Computed values

compound	symmetry	case	experiment	functional	remark	result
HfO8Si2Sn	No. 119	-	-	PBE	-	cell length a 6.608 Å; c 6.055 Å; mass density 6.046 g/cm3; ⟨d_NN⟩ 1.724 Å; shortest center-to-vertex distance in the Sn coordination polyhedron 2.133 Å; longest Sn bond length in the first coordination shell 2.295 Å
Ag2Au9CuIn3	No. 156	P = 6 GPa	-	PBE	-	volume per atom 20 Å³/atom
B2Co3Lu	No. 191	using the LuOs3B2 cell parameters	-	PBEsol	-	⟨d_NN⟩ 2.314 Å; average Co-site bond length (4 nearest neighbors) 2.177 Å
LiV2O5	Pmmn	-	-	PBEsol	-	largest atomic spin magnetic moment 0.495 μB
CdMgTe2	No. 156	P = 4 GPa	-	HSE06@PBE	-	calculated energy band gap 2.4 eV
AsNiV	No. 216	using the VNiSb cell parameters	-	r2SCAN	-	largest atomic spin magnetic moment 2.230 μB
Ge2NbO8Zr	No. 115	P = 6 GPa	-	SevenNet-l3i5 (machine-learned potential)	-	volume per atom 11 Å³/atom
AgIn6Ni3	No. 156	-	-	PBE	-	D(E) averaged from about 0.2 eV below to about 0.2 eV above E_F 0.253 states/eV per atom
Ag2ZnSnTe4	I-42m	-	-	PBEsol	-	E_form -0.2 eV atom⁻¹
Ba3O9SnTi2	No. 65	-	-	WC	-	hole effective mass (harmonic mean over directions) 1.194 m0
V3Mn3Pb2	Pm	-	-	MACE-MPA-0 (machine-learned potential)	-	G_H 39.90 GPa; Hill-averaged Young's modulus 103.0 GPa
As2GaIn	No. 8	-	-	PBEsol	-	average As-site bond length (4 nearest neighbors) 2.546 Å
zirconium orthogermanate (ZrGeO4)	No. 31	under biaxial strain of +1.5% in the (100) plane	-	r2SCAN	-	calculated energy band gap 2.4 eV
beryllium dibromide (BeBr2)	No. 152	-	BeBr2 (Ibam): highest zone-centre phonon = 585 cm⁻¹ (powder, Raman spectroscopy)	PBE	without LO-TO splitting	top zone-centre optical mode 519 1/cm
NiO6ScSr3	No. 167	-	a = 9.659, c = 10.855 Å (powder XRD)	PBE+U	-	cell length a 9.761 Å; c 10.96 Å
CSiSn2	No. 187	-	-	LDA	-	D(E) averaged from about 0.2 eV below to about 0.2 eV above E_F 0.562 states/eV per atom; average electron speed at the Fermi level 5.955 10⁵ m/s
Ba2O6RuTa	No. 123	-	-	SevenNet-l3i5 (machine-learned potential)	-	elastic stiffness coefficient c44 73.34 GPa; Poisson's ratio (Voigt–Reuss–Hill average) 0.298; longitudinal sound speed in the polycrystalline material 5.772 km s⁻¹; polycrystalline transverse sound velocity 3.098 km s⁻¹; Debye characteristic temperature from elastic data 429.5 K
GeO6Si2	No. 5	uniaxially strained by -0.8% along [001]	-	PET-OMAD-S+D3(BJ) (machine-learned potential)	-	volume per atom 13 Å³/atom
YFe2Si2	I4/mmm	+2% biaxial strain in the (001) plane, other dimensions held	-	PET-OMat-S (machine-learned potential)	-	strain-induced change in total energy 11.55 meV atom⁻¹; average in-plane stress (tensile positive) 5.955 GPa
AuIr2Mn	No. 25	-	-	LDA	not the ground state	net magnetic moment μ 0.8 μ_B/atom
CdO2Zn	No. 187	-	-	r2SCAN	-	calculated energy band gap 0.2 eV
CoNi2PtSi4	No. 6	uniaxially strained by -0.8% along [010]	-	PBEsol	-	calculated energy band gap 0.0 eV
N3Sc2Y	No. 71	-	-	SevenNet-l3i5 (machine-learned potential)	-	G_H 120.6 GPa; Hill-averaged Young's modulus 295.7 GPa; Poisson's ratio (Voigt–Reuss–Hill average) 0.226; longitudinal sound speed in the polycrystalline material 8.409 km s⁻¹; polycrystalline transverse sound velocity 5.006 km s⁻¹; Debye characteristic temperature from elastic data 707.2 K
Ba2O8YZn4	No. 65	-	-	MACE-MPA-0 (machine-learned potential)	without LO-TO splitting	top zone-centre optical mode 530 1/cm
GaInO6Sc2	No. 164	-	-	PBEsol	-	static k value 26
Cu2GaO4Sc	No. 164	using the Cu2GaAlO4 cell parameters	-	HSE06+D3(BJ)-ATM	-	calculated energy band gap 3.0 eV
Cu2ZnSiSe4	P-3m1	-	-	MACE-MPA-0 (machine-learned potential)	doubtful: it includes the strain energy of another functional's geometry	E_form -0.1 eV atom⁻¹
CrFeGe2Rh4	No. 166	-	-	PBE	-	D(E) averaged from about 0.2 eV below to about 0.2 eV above E_F 0.869 states/eV per atom; spin polarization near the Fermi level -18.24 %; largest atomic spin magnetic moment 3.065 μB
CoIr2Ru3	No. 12	under biaxial strain of -1% in the (100) plane	-	PBEsol	-	longest Co bond length in the first coordination shell 2.680 Å; ε_⊥ (normal to the (100) plane) 0.591 %
wurtzite InP	P63mc	-	InP (P63mc): a = 4.142, c = 6.801 Å (nanostructure, X-ray diffraction); InP (cubic, F-43m): density = 4.79 g/cm³	LDA	-	mass density 4.910 g/cm3; ⟨d_NN⟩ 2.519 Å; cell length a 4.108 Å; c 6.747 Å; average P-site bond length (4 nearest neighbors) 2.520 Å
BiLaNi2Si	No. 107	-	-	PBE	-	D(E) averaged from about 0.2 eV below to about 0.2 eV above E_F 0.601 states/eV per atom
Cl2I2MnNi	No. 8	-	-	PBE+D2	doubtful: so small a gap may close between the k-points	calculated energy band gap 0.0 eV